LDA gives the (11-20) face of ZnMgO<sub>2</sub> (space group R3m, no. 160) (8.2-Å-thick slab) a valence band maximum below the vacuum level of 6.0 eV.
PBEsol predicts that the (001) surface of GeSi3O8 (space group Immm) (9.1 Å film) has a computed min. direct gap of 2.269 eV.
MACE-MPA-0 (machine-learned potential) gives the (11-20) face of In<sub>3</sub>PAsSb (space group P3m1, no. 156) (4.4-Å-thick slab) a γ<sub>surf</sub> of 0.4 J/m2.
LAK gives the (100) face of Zn<sub>5</sub>S<sub>3</sub>SeTe (space group Imm2, no. 44) (7.9-Å-thick slab) an electron affinity (EA) of 3.2 eV.
PBE0@PBE predicts that Ga₂AlInO₆ (space group R3, No. 146) has a computed band gap of 4.7 eV.
WC gives the (100) surface of SnSi2CGe2 (space group I-4m2) (5.5 Å film) (remark: doubtful: it includes the strain energy of another functional's geometry) a γ<sub>surf</sub> of 0.7 J/m2.
WC gives the (110) face of orthorhombic tridymite (silica) (space group C222<sub>1</sub>, no. 20) (13.2-Å-thick slab) a computed min. direct gap of 1.630 eV. In experiments on bulk SiO2 (P42/mnm), the optical gap is 8.75 eV (single crystal, 290 K, optical absorption threshold).
PET-OMat-S (machine-learned potential) predicts that TiHfN<sub>2</sub> (space group P-3m1, no. 164) has a V/N of 11 Å³/atom.
r2SCAN+D4 gives SrTe<sub>2</sub>O<sub>6</sub> (space group Cmcm, no. 63) a direction-averaged hole mass m<sub>h</sub> (harmonic mean) of 2.233 m_0.
PET-OMat-S (machine-learned potential) predicts that Fe2SnSi (space group P-6m2) has an elastic stiffness constant C<sub>44</sub> of 57.47 GPa and a largest normal-mode wavenumber at the simulation cell's Brillouin-zone center of 420.4 cm-1.
HSE06 predicts that Zn<sub>3</sub>MgS<sub>4</sub> (space group P-43m, no. 215) (remark: doubtful: it includes the strain energy of another functional's geometry) has a ZnS–MgS mixing energy (F-43m endmembers as reference) of 7.438 meV per atom.
PBE+D4 gives an atomically thin sheet of Sb<sub>2</sub>SeTe<sub>2</sub> (space group R-3m, no. 166) (2L) a cleaving energy of 0.5 J/m2.
PBEsol predicts that TiHfSi<sub>2</sub> (space group Pmc2<sub>1</sub>, no. 26) has a formation enthalpy of -0.8 eV/atom.
HSEsol gives Ga<sub>Al</sub> in copper aluminum ditelluride (CuAlTe<sub>2</sub>) (space group I-42d, no. 122) (substitution level 1/8) a computed largest eigenvalue gap in the neighborhood of the Fermi level of 1.701 eV and a computed HOMO-LUMO gap of 1.701 eV. As measured, undoped CuAlTe2 (I-42d) has a band gap of 2.18 eV (single crystal, 80 K, absorption edge from transmission and reflection).
r2SCAN+rVV10 gives tantalum (Ta) (space group Im-3m, no. 229) a mean density of states in a window of roughly ±0.4 eV centred on E<sub>F</sub> of 1.225 states/eV per atom.
r2SCAN+SOC gives Ga substituting for Si (site 2 of 2) in VSiC2 (space group P3m1) (1 in 8) (remark: doubtful: the average over energy may be far from the value at the Fermi level itself, and can even change the other way) a mean density of states in a window of roughly ±0.4 eV centred on E<sub>F</sub> of 0.366 states/eV per atom.
PBE+rVV10L gives the (10-10) face of 6H-zinc sulfide (10.9-Å-thick slab) (remark: doubtful: it includes the strain energy of another functional's geometry) a γ<sub>surf</sub> of 0.9 J/m2.
PBEsol gives the (010) face of ZrHfCN (space group P2<sub>1</sub>/m, no. 11) (6.5-Å-thick slab) a mean density of states in a window of roughly ±0.2 eV centred on E<sub>F</sub> of 0.482 states/eV per atom.
PBE gives Al<sub>3</sub>NiRhIr (space group P4mm, no. 99) a formation enthalpy of -0.9 eV/atom.
LDA gives an atomically thin sheet of indium monoselenide (InSe) (space group R3m, no. 160) (layer count 1) a computed min. direct gap of 1.600 eV. In experiments on bulk InSe (rhombohedral, R3m), the smallest direct gap is 1.35 eV.
LDA gives neutral antisite vanadium on the gallium sublattice in VGaC₂ (space group R3m) (28-atom cell, μi = μi(pure element)) (remark: doubtful: it includes the strain energy of another functional's geometry) a formation energy of -0.6 eV.
PET-OMat-S (machine-learned potential) predicts that BaLi<sub>4</sub>N<sub>2</sub> (space group I4<sub>1</sub>/amd, no. 141) has a V/N of 15 Å³/atom.
PET-OMat-S (machine-learned potential) predicts that the (10-10) face of AlTaTiC (space group P-3m1, no. 164) (10.7-Å-thick slab) has a γ<sub>surf</sub> of 2.7 J/m2.
SevenNet-l3i5+D3(BJ) (machine-learned potential) gives the (001) face of hafnium oxide (HfO<sub>2</sub>) (space group Pbca, no. 61) (15.1-Å-thick slab) a γ<sub>surf</sub> of 2.0 J/m2.